DFT results

FeB-type lanthanum monosilicide (space group #62) | LAK | heat of formation -0.7 eV/atom; vs observed: formation enthalpy = -130 kJ/mol, or -0.65 eV/atom (298 K)
monoclinic K2WO4 (potassium orthotungstate) (space group #12) | r2SCAN+rVV10 | heat of formation -2.4 eV/atom; vs observed: formation enthalpy = -1580 kJ/mol (monoclinic)
Tl4CdI6 (space group P4/mnc) | r2SCAN-L | heat of formation -0.8 eV/atom
CoBr2 (space group P-3m1) | LDA | heat of formation -0.2 eV/atom; vs observed: formation enthalpy = -55.5 kcal/mol (298 K)
RuO2 (space group P42/mnm) | HSE06 | heat of formation -1.1 eV/atom; vs observed: formation enthalpy = -305 kJ/mol (tetragonal, 298 K)
orthorhombic MgFe2O4 (magnesium ferrite) (space group #74) | r2SCAN0 | heat of formation -2.4 eV/atom; vs observed: MgFe2O4 (Fd-3m): formation enthalpy = -349.9 kcal/mol (298 K)
monoclinic RbAuI3 (space group #12) | r2SCAN0 | heat of formation -0.8 eV/atom
L12 scandium trialuminide (space group #221) | PBE | heat of formation -0.5 eV/atom; vs observed: formation enthalpy = -174 kJ/mol (L12 ordered cubic, 300 K)
rutile manganous fluoride (space group #136) | BEEF-vdW | heat of formation -2.6 eV/atom; vs observed: formation enthalpy = -189 kcal/mol, or -2.73 eV/atom (single crystal, 298 K)
ZrSiS (space group P4/nmm) | PBE0 | heat of formation -1.4 eV/atom
Fe2VSn (space group Fm-3m) | r2SCAN | heat of formation 0.0 eV/atom
monoclinic copper difluoride | HSEsol | heat of formation -1.8 eV/atom; vs observed: formation enthalpy = -538.9 kJ/mol, or -1.862 eV/atom (monoclinic, 298 K)